lithium gallium fluoride (Li2GaF5) (P4/mmm) by PBEsol+D3(BJ) -> volume 13.5 Å³ per atom
zinc titanium oxide (Zn6TiO8) (Fm-3m) by PBEsol+U -> volume 10.3 Å³ per atom
Sn2Pb3Si3 (R3m) by SevenNet-0 (machine-learned potential) -> volume 28.8 Å³ per atom
La-Y-Cu-Al compound LaYCu2Al6 (Amm2) by DFT (PBEsol) -> volume 18.5 Å³ per atom
beta-lead fluoride by r2SCAN+SOC -> volume 17.3 Å³ per atom [experiment: volume = 18.02 Å³/atom (diffraction)]
LN-type zinc metastannate by PBEsol+U -> volume 11.3 Å³ per atom
Hf-Nb-Zn compound HfNbZn6 (P4/mmm) by r2SCAN meta-GGA -> volume 15.4 Å³ per atom
BaHf2As2 (I4/mmm) by OFR2 -> volume 25.1 Å³ per atom
zirconium tungsten cobalt silicide (ZrWCoSi2) (I-4m2), +3% biaxial strain in the (110) plane by AM05 -> volume 15.4 Å³ per atom
indium gallium sulfide (InGaS3) (Cmc21), -2% uniaxial strain along [100] by MACE-MPA-0+D3(BJ) (machine-learned potential) -> volume 21.8 Å³ per atom
Mo-Pt-Ni compound MoPtNi2 (I-4m2) by EAM (force field) -> volume 12.9 Å³ per atom
dysprosium scandium indium oxide (Dy2ScInO) (P4/mmm) by SevenNet-l3i5 (machine-learned potential) -> volume 20.8 Å³ per atom
Cs2ZrCl6 (P-3m1), +1.5% uniaxial strain along [1-100] by MS1 -> volume 33.4 Å³ per atom [experiment: unstrained Cs2ZrCl6 (Fm-3m): volume = 31.50 Å³/atom (diffraction)]
cesium rubidium nickel oxide (Cs3RbNi2O4) (Amm2) by PET-OMat-S (machine-learned potential) -> volume 26.4 Å³ per atom
BaTiF6 (barium hexafluorotitanate) (R-3m) by DFT (PBEsol) -> volume 14.1 Å³ per atom
titanium vanadium carbide (Ti3VC2) (R-3m) by HSE06 hybrid DFT -> volume 12.4 Å³ per atom